Calculated properties

[PET-OMat-S (machine-learned potential)] cubic antiperovskite Ba₃SnO: volume per atom = 33.7 A^3/atom [lab value: volume 32.34 Å³/atom (diffraction)]